Calculated properties

crystal; space group; experiment; theory; formation energy from the elements [eV/atom]
orthorhombic CdPt2Eu2; Immm; -; r²SCAN; -0.90
orthorhombic MgI2; Pbcn; MgI2 (P-3m1): formation enthalpy = -364 kJ/mol, or -1.258 eV/atom (298 K); r2SCAN+rVV10; -1.15
trigonal GdCs3Cl6; P-31c; -; GGA-PBE; -2.21
orthorhombic CdRbBr3; Pnma; formation enthalpy = -727 kJ/mol (by solution calorimetry); GGA-PBE; -1.25
monoclinic H6Si2O; P21; -; r2SCAN+D4; -0.46
cubic Be5Li; F-43m; -; r²SCAN; 0.06
hexagonal Be5O2N2; P63/mmc; -; GGA-PBE; -1.75
tetragonal SnCo2Ti2Sb; I-42d; -; GGA-PBE; -0.48
CdI2-type PtO2; -; PtO2 (phase not stated): formation enthalpy = -134 kJ/mol (298 K); vdW-DF3-opt2; -0.60
orthorhombic Mn2ZnO4; Imma; Mn2ZnO4 (hetaerolite, I41/amd): formation enthalpy = -1337 kJ/mol (298.15 K); GGA-PBE; -1.53
KSb(PO4)2; R-3; -; r²SCAN; -2.17
tetragonal PtCs2I4; P4/mmm; -; r²SCAN; -1.11